Task: estimate the DFT (PBEsol) result for monoclinic InAlN2 (space group C2/m).
Answer: ρ_calc 6.686 g/cc, average nearest-neighbor distance ⟨dNN⟩ 2.129 Å, length of lattice vector a 10.24 Å, b lattice parameter 3.080 Å, c-axis lattice parameter 5.432 Å and angle between the a and c axes of the conventional cell 100.1 deg

Task: estimate the MACE-MPA-0 (machine-learned potential) result for W5Co3Pt2 (space group P4/mmm) (remark: without LO-TO splitting).
Answer: top zone-centre optical mode 207 cm^-1

Q: What does DFT-LDA give for IrNi3Ge2Si2 (space group Pm) (+2% biaxial strain in the (001) plane)?
A: The calculated E_gap is 0.0 eV.

Q: What does DFT (PBEsol) give for tetragonal CuLaOSe (space group P4/nmm) ([100] axis strained uniaxially by -1%)?
A: The lowest zone-center optical phonon frequency (negative if imaginary) is 60.47 cm^-1, the average high-frequency dielectric constant is 8.272 and the long-wavelength index of refraction (isotropic average) is 2.876.

Q: What does WC give for rhombohedral Fe2S3 (space group R-3c) (remark: doubtful)?
A: The DOS within ~0.2 eV of EF is 0.359 states/eV per atom.

Task: estimate the WC result for a two-dimensional structure of TiS2 (remark: without LO-TO splitting).
Answer: top zone-centre optical mode 382 cm^-1

Task: estimate the DFT (PBEsol) result for a two-dimensional structure of ZrSSe (remark: doubtful).
Answer: ionization energy 6.5 eV

Q: What does DFT (PBEsol) give for trigonal CuCoBa2O6 (space group P-3m1) (ε = -4.5% along [0001], all other strain components zero)?
A: The average nearest-neighbor distance ⟨dNN⟩ is 2.053 Å, the shortest Co–neighbor distance in the first coordination shell is 1.858 Å and the longest Co bond length in the first coordination shell is 1.858 Å.

Task: estimate the PBE0@PBE result for B2 CsCl ((111) plane strained biaxially by +1%, remaining dimensions unchanged).
Answer: calculated min. direct gap 7.442 eV
As measured, unstrained CsCl (Pm-3m) has a band gap of 8.3 eV.

Q: What does DFT (PBEsol) give for Sc2In3Al3N8 (space group Cmm2)?
A: The orientationally averaged effective hole mass (harmonic average) is 0.779 m₀.

Task: estimate the LAK result for cubic ScB12 (space group Fm-3m) ((110) in-plane biaxial strain of -2.25%).
Answer: atomic volume 8 Å^3/atom
Experimentally, unstrained ScB12 (Fm-3m) has a volume of 7.80 Å³/atom (diffraction).

Q: What does AM05 give for tetragonal Ni3Pd (space group P4/mmm) ([110] axis strained uniaxially by -3.6%)?
A: The total magnetic moment per atom is 0.6 μ_B/atom.
In the lab, unstrained Ni0.75Pd0.25 (alloy, Fm-3m) shows a saturation moment per atom of 0.59 μB.

Task: estimate the LAK result for rhombohedral MoCrCSi (space group R3m).
Answer: DOS within ~0.2 eV of EF 0.769 states/eV per atom and mean Fermi speed 3.182 10⁵ m/s

Task: estimate the DFT (PBEsol) result for NaCuCdTe2 (space group P-4m2) (remark: doubtful: the gap is so narrow that the bands may be inverted).
Answer: electron band mass 0.05 m₀

Task: estimate the DFT (PBEsol) result for 4H-SiC (space group P63mc) ((0001) plane strained biaxially by +1%, remaining dimensions unchanged).
Answer: calculated E_gap 2.1 eV
When unstrained SiC (4H, P63mc) is measured, the band gap is 3.3 eV (indirect).

Task: estimate the DFT (PBE) result for rhombohedral NiRuSi4 (space group R-3m).
Answer: calculated E_gap 0.0 eV